Within HSE06+D3, orthorhombic Cd5S5HCl (Pmn2_1) is found to have an E_f of -0.74 eV/atom.

Within r2SCAN+U, V3(PO4)2 (P21/c) is found to have a rigidity modulus of 53 GPa and an E of 134 GPa.

cubic ReHf (Fd-3m) was studied in DFT-PBEsol, where its net magnetic moment μ equals 0.00 μ_B/atom.

MnPd15S16 (C2/m) was studied in DFT-r2SCAN, where its volumetric mass density equals 6.43 g/cc, its energy relative to the most stable decomposition products equals 17 meV atom⁻¹, its cohesive energy Ec equals 3.99 eV/atom and its density of states at the Fermi level equals 0.17 per eV per atom.

monoclinic BeSiO3 (Cc) was studied in DFT-r2SCAN, where its volumetric mass density equals 2.68 g/cc, its energy relative to the most stable decomposition products equals 92 meV atom⁻¹ and its cohesive energy Ec equals 6.32 eV/atom.

rhombohedral Pb3As2S8 (R-3c) was studied in DFT-r2SCAN, where its net magnetic moment μ equals 0.00 μ_B/atom.

Within r2SCAN+U, monoclinic CrNi15TlSi7O32 (Cm) (remark: the magnetic order is undecided) is found to have a largest atom-resolved magnetic moment of 2.35 μ_B, a magnetisation μ0M of 0.02 T and an energetic preference for ferromagnetism over the lowest-lying alternative ordering of -2 meV per magnetic atom.

A neutral O vacancy in Ba2ScWO6 (Fm-3m) (O-rich) was studied in DFT-r2SCAN, where its defect formation energy equals 6.57 eV.

Within DFT-r2SCAN, tetragonal NbTiCN (P4/mmm) is found to have an atomic volume of 10.4 Å3/atom.

a (0001)-oriented rhombohedral Gd8K8O13N3H3 surface (R-3m) was studied in DFT-r2SCAN (remark: may be polar), where its surface energy σ equals 0.96 J m-2.

Within DFT-HSE06, rhombohedral KSbTe2 (R-3m) is found to have a computed smallest direct gap of 1.66 eV and a computed energy gap including spin-orbit interaction of 1.03 eV.

Within DFT-r2SCAN, tetragonal AlInTl2P4 (I-4) is found to have an E_f of -0.20 eV/atom.

monoclinic SnNiLi (P2_1/m) was studied in DFT-r2SCAN, where its net magnetic moment μ equals 0.00 μ_B/atom.

tetragonal SnHgK2Te4 (I-42m) was studied in r2SCAN+rVV10, where its volumetric mass density equals 5.58 g/cc and its cohesive energy Ec equals 2.70 eV/atom.

orthorhombic TiBe5N4 (Pnnm) was studied in DFT-r2SCAN, where its E_f equals -1.22 eV/atom.

Within r2SCAN+rVV10, tetragonal CuLi (P4/nmm) is found to have a bulk modulus B0 of 43 GPa.

orthorhombic AuCaC4 (Pmma) was studied in DFT-r2SCAN, where its net magnetic moment μ equals 0.00 μ_B/atom.

Within DFT-r2SCAN, monoclinic Ta8SeS (C2/m) is found to have an E_f of -0.28 eV/atom.

CaCu2Se2 (P-3m1) was studied in a fit to the RPA's screening (on r2SCAN's bands), where its range-separation parameter μ equals 1.30 Å⁻¹.

Within r2SCAN+rVV10, hexagonal magnesium telluride (P6_3/mmc) is found to have an atomic volume of 26.0 Å3/atom. Measurements on MgTe (P63mc) find a volume of 33.00 Å³/atom (diffraction).

Within PET-OMat, on slabs that it relaxed and DFT didn't, cubic Ir3U3Sb4 (I-43d) (face: (1 0 0)) is found to have a Wulff-averaged surface energy from slabs optimized solely with a machine-learned force field of 1.03 J m-2, a surface area contribution of the main facet family to the equilibrium morphology (slabs optimised with an ML potential alone) of 65 %, a flatness of the Wulff construction from ML-relaxed slabs without DFT relaxation of 1, an equilibrium morphology elongation from slabs optimized solely with a machine-learned force field of 1, a Wulff particle sphericity Ψ (slabs relaxed by MLFF only) of 0.97 and a fraction of the equilibrium crystal shape covered by {100} facets, from slabs relaxed only with a machine-learned potential of 0.00 %.

orthorhombic InLi5Te3 (Cmcm) was studied in r2SCAN+rVV10, where its E_f equals -0.99 eV/atom.

hexagonal hafnium ditelluride (P6_3mc) was studied in optB86b-vdW, where its volumetric mass density equals 7.90 g/cc, its energy relative to the most stable decomposition products equals 10 meV atom⁻¹ and its density of states at the Fermi level equals 0.32 per eV per atom.

orthorhombic Bi2Ba2O5 (Pnnm) was studied in r2SCAN+U, where its net magnetic moment μ equals 0.00 μ_B/atom.